* B4BiAsSb2 in Amm2, +1.6% biaxial strain in the (001) plane, other dimensions held: PBEsol median ħω of optical transitions 4.344 eV, ΔE vs. the undeformed cell 6.365 meV atom⁻¹, avg. in-plane stress (+ = tension) 3.793 GPa
* intermetallic Ta2TiNb12 in I4/m, -2.25% uniaxial strain along [001], other dimensions held: HSEsol calculated VBM–CBM gap 0.00 eV
* TaNb2WSe8 in P-6m2: HSE06 (remark: doubtful: it includes the strain energy of another functional's geometry) formation enthalpy -0.87 eV atom⁻¹
* HgZn3S3Te in P3m1: PET-MAD-S 1.6+D3(BJ) (machine-learned potential) (remark: without LO-TO splitting) maximum zone-center phonon frequency (no LO-TO splitting) 328 1/cm
* intermetallic V3Ta2Al in P4/mmm, on the lattice of V3W2Al: PET-OMat-S (machine-learned potential) C44 61.00 GPa, Poisson's ratio from the Hill-averaged bulk and shear moduli 0.359, polycrystalline P-wave velocity 5.307 km/s, polycrystalline shear wave velocity 2.487 km/s, ΘD (elastic) 340.6 K
* BaPdS2 in Cmcm, -2% biaxial strain in the (001) plane: PBEsol V/N 24.0 A^3/atom
* Ru2NiCu5 in C2/m, at 10 GPa: PBEsol electronic density of states near the Fermi level (within about 0.2 eV) 0.805 states/eV per atom
* sodium nickel oxide Na2NiO2 in Immm, -1.5% biaxial strain in the (100) plane: HSEsol calculated minimum vertical band gap 3.692 eV
* β-InSe in P63/mmc: r2SCAN+D3(BJ) softest optical mode frequency at q = 0 (negative if unstable) 17.57 1/cm
* titanium aluminum oxide TiAlO3 in Pnma: MACE-MPA-0 (machine-learned potential) softest optical mode frequency at q = 0 (negative if unstable) 63.90 1/cm
* CuAl2-type NiTa2 in I4/mcm: rVV10 V/N 16.0 A^3/atom [lab value: volume = 15.55 Å³/atom (diffraction)]
* B2CaF8 in P-3m1: r2SCAN+rVV10 CBM effective mass 0.90 m0